Simulation summary

Crystal	Symmetry	Theory	Bulk modulus B [GPa]	experiment
LiBaRuF6	P21/c	DFT-r2SCAN	45	-
FeMn2O9Sr2Y	No. 143	r2SCAN+U	185	-
Co5Zr	No. 216	DFT-PBEsol	213	-
AsKMn2Te	No. 107	r2SCAN+rVV10	28	-
cubic spinel CdCr2O4	-	r2SCAN+U	186	-
MnIr3Ga2	P-3m1	DFT-r2SCAN	240	-
AlFeO6Rh2	No. 146	r2SCAN+U	240	-
AgNaPdSe2	No. 36	r2SCAN+rVV10	55	-
MnRu3Si4	No. 4	DFT-r2SCAN	205	-
LiPtSb	P63/mmc	DFT (LDA)	113	-
Cu3FeLa4O12	No. 148	r2SCAN+U	174	-
InPd	No. 198	DFT-PBEsol	131	-
FeMn	No. 123	DFT-r2SCAN	123	-
Ba2Hf7O16	No. 148	DFT-r2SCAN	197	-
InO3Sc	No. 148	DFT-r2SCAN	183	-
Zr2Ir3Pt3	Pmmm	DFT-PBEsol	276	-
AgF30Fe9Ni	No. 2	r2SCAN+U	30	-
Cs4Mn3(AsF6)F9	P21/m	r2SCAN+U	26	-
Ga2Mn2Th	No. 139	DFT-r2SCAN	92	-
GaMn3N	No. 221	DFT-r2SCAN	110	-
Mn3O5Y	No. 194	DFT-r2SCAN	146	-
AcAuSn	No. 216	DFT-r2SCAN	67	-
Cd3CuFO13Os4	No. 8	r2SCAN+U	172	-
Fe2HfO5	Cmcm	DFT-r2SCAN	172	-
orthorhombic CoNdO3	-	r2SCAN+U	200	bulk modulus 165 GPa (295 K, lattice parameters under high pressure)
B2 CoFe	No. 221	DFT-r2SCAN	201	bulk modulus 188 GPa (300 K)
IrPd5Zr2	No. 123	DFT-r2SCAN	201	-
Al2S5V2	No. 166	r2SCAN+rVV10	48	-
Nd3Tb3CrBiTe	P-6	DFT-PBEsol	54	-
ZrOSe	P4/nmm	r2SCAN+rVV10	156	-
C8Co2CuTi8	No. 139	DFT-r2SCAN	232	-
MnNi3Al2	P4/mmm	DFT-r2SCAN	167	-